Simulation summary

When the Mn-Cu compound MnCu₃ [Pm3̄m] is calculated with DFT-r2SCAN, the volume is 12.4 A^3/atom.

We ran DFT-r2SCAN on PdPtSi [P-62m] and found that its volume is 14.4 A^3/atom.

When TiAl3B8 [P6/mmm] is calculated with DFT-r2SCAN, the volume is 8.5 A^3/atom.

We ran HSEsol on HgAg₃PO₄ [C2] and found that its volume is 14.6 A^3/atom.

We ran DFT-r2SCAN on the calcium titanium tantalum nitride Ca₇Ti₃Ta₅N₁₅ [P2/m] and found that its volume is 11.7 A^3/atom.

When BaAu2SiS4 [I222] is calculated with DFT-r2SCAN, the volume is 24.8 A^3/atom.

We ran DFT-r2SCAN on the lanthanum nickel rhodium phosphide La₃NiRh₂P₃ [P6₃/mmc] and found that its volume is 20.2 A^3/atom.

We ran DFT-r2SCAN on Ac2Po3S2 [Cmcm] and found that its volume is 32.6 A^3/atom.

When Li5ZnSi2 [I-42d] is calculated with DFT-r2SCAN, the volume is 14.0 A^3/atom.

When Fe5OsBe4Si6 [P4/mmm] is calculated with DFT-PBEsol, the volume is 10.1 A^3/atom.

When the thallium lead telluride Tl₄PbTe₃ [I4/mcm] is calculated with r2SCAN+rVV10, the volume is 32.3 A^3/atom. Experiment gives it a volume of 31.96 Å³/atom (diffraction).

When the sodium ruthenium oxide NaRuO₃ [Pnma] is calculated with DFT-r2SCAN, the volume is 10.6 A^3/atom.